DFT results

tetragonal BaZnCd6 [P4/mmm], +2% biaxial strain in the (110) plane / r2SCAN meta-GGA / cell volume per atom 26 A^3/atom
monoclinic TiPt3S3Te4Se [Cm], +2.4% biaxial strain in the (100) plane / r2SCAN+D3(BJ) / cell volume per atom 23 A^3/atom
2H-NbSe2 [P63/mmc] / rev-vdW-DF2 (remark: doubtful: a label or description may not fit the structure that was computed) / cell volume per atom 22 A^3/atom; vs experiment: volume 21.44 Å³/atom (diffraction)
orthorhombic LuRu2BP [Cmcm] / DFT-LDA / cell volume per atom 14 A^3/atom
Ti5ZnGa2 [I4/mmm] / SevenNet-0 (machine-learned potential) / cell volume per atom 16 A^3/atom
monoclinic Ga6AlInAs7Sb [Cm], -1.5% uniaxial strain along [001] / PET-OMat-S (machine-learned potential) / cell volume per atom 25 A^3/atom
monoclinic PbMgSSe [Cm] / MACE-MPA-0 (machine-learned potential) / cell volume per atom 24 A^3/atom
monoclinic Ca2ZnNSb [P21/m] / HSE06 hybrid DFT / cell volume per atom 22 A^3/atom